Task: estimate the DFT-r2SCAN result for YIr4Sn3Sb9 (space group P1).
Answer: volume 24 Å³ per atom

Task: estimate the DFT-r2SCAN result for AgPt2Sr2 (space group Immm, orthorhombic).
Answer: volume 24 Å³ per atom

Task: estimate the r²SCAN+U result for Cu3O12Ta4 (space group Im-3, cubic).
Answer: volume 11 Å³ per atom

Task: estimate the DFT-r2SCAN result for B20 CoSi.
Answer: volume 10 Å³ per atom

In experiments on O2V (P21/c), the volume is 9.79 Å³/atom (diffraction).
Task: estimate the r²SCAN+U result for O2V (space group Pmma, orthorhombic).
Answer: volume 10 Å³ per atom

Task: estimate the DFT-r2SCAN result for AuS (space group Imma, orthorhombic).
Answer: volume 29 Å³ per atom

Q: What does r²SCAN+rVV10 give for SiC3 (space group Pnnm)?
A: The volume is 9 Å³ per atom.

Q: What does r²SCAN+rVV10 give for NaPrSe3Sn (space group C2, monoclinic)?
A: The volume is 27 Å³ per atom.

Task: estimate the DFT (LDA) result for LaRh2RuSi2 (space group Imma, orthorhombic).
Answer: volume 16 Å³ per atom

Task: estimate the DFT-r2SCAN result for Nb2PbZr (space group P42/mmc, tetragonal).
Answer: volume 20 Å³ per atom

Task: estimate the DFT-r2SCAN result for Au2NaTl (space group Cmcm, orthorhombic).
Answer: volume 22 Å³ per atom

Task: estimate the DFT-r2SCAN result for Cu3S2Se (space group Imm2, orthorhombic).
Answer: volume 18 Å³ per atom

Task: estimate the r²SCAN+U result for Hg2Ni3O8 (space group C2/m, monoclinic).
Answer: volume 11 Å³ per atom

Task: estimate the r²SCAN+rVV10 result for F6Tl3Tm (space group P21/c, monoclinic).
Answer: volume 19 Å³ per atom

Q: What does r²SCAN+U give for Cu3O8Ti3 (space group C2/m, monoclinic)?
A: The volume is 11 Å³ per atom.

Task: estimate the DFT-r2SCAN result for O11Sc2Si4 (space group C2/c, monoclinic).
Answer: volume 11 Å³ per atom

Q: What does r²SCAN+rVV10 give for NbS4Ti (space group P2/m, monoclinic)?
A: The volume is 19 Å³ per atom.

Q: What does DFT-PBEsol give for LiAg2Sb (space group I4/mmm)?
A: The volume is 18 Å³ per atom.

Experimentally, CaNb2O6 (Pbcn) has a volume of 12.41 Å³/atom (diffraction).
Q: What does PBE0 give for CaNb2O6 (space group P-3, trigonal)?
A: The volume is 13 Å³ per atom.

Q: What does r²SCAN+rVV10 give for FO (space group C2, monoclinic)?
A: The volume is 14 Å³ per atom.

Task: estimate the DFT-PBEsol result for HfNb2Sb2Ti3 (space group Pmm2, orthorhombic).
Answer: volume 18 Å³ per atom

Q: What does DFT-r2SCAN give for CrO3Ti (space group R3c, rhombohedral)?
A: The volume is 10 Å³ per atom.

Task: estimate the DFT-r2SCAN result for Pd3S (space group R32).
Answer: volume 17 Å³ per atom

Q: What does DFT-r2SCAN give for BeCs4Sn2Te8Zn (space group Cc, monoclinic)?
A: The volume is 41 Å³ per atom.

Task: estimate the r²SCAN+U result for AsF2Ni4O8P (space group P21/c, monoclinic).
Answer: volume 11 Å³ per atom

Experimentally, NiSi2 (Fm-3m) has a volume of 13.17 Å³/atom (diffraction).
Q: What does DFT-r2SCAN give for CaF2-type NiSi2?
A: The volume is 13 Å³ per atom.

Task: estimate the r²SCAN+rVV10 result for PdSSe (space group Cc, monoclinic).
Answer: volume 19 Å³ per atom

Q: What does DFT-r2SCAN give for In3LiMg2Na2 (space group P-4m2, tetragonal)?
A: The volume is 23 Å³ per atom.

In the lab, F6Li2Mn (P-3m1) shows a volume of 10.44 Å³/atom (diffraction).
Q: What does r²SCAN+U give for F6Li2Mn (space group R3, rhombohedral)?
A: The volume is 11 Å³ per atom.

As measured, Ge (P43212) has a volume of 20.45 Å³/atom (diffraction).
Task: estimate the DFT-HSE06 result for type-II clathrate Ge (without spin polarization).
Answer: volume 26 Å³ per atom

Task: estimate the r²SCAN+rVV10 result for Ba2LaN8SrTi2Zr2 (space group P4mm, tetragonal).
Answer: volume 16 Å³ per atom

Task: estimate the DFT-r2SCAN result for AsSSc2 (space group I41/amd, tetragonal).
Answer: volume 19 Å³ per atom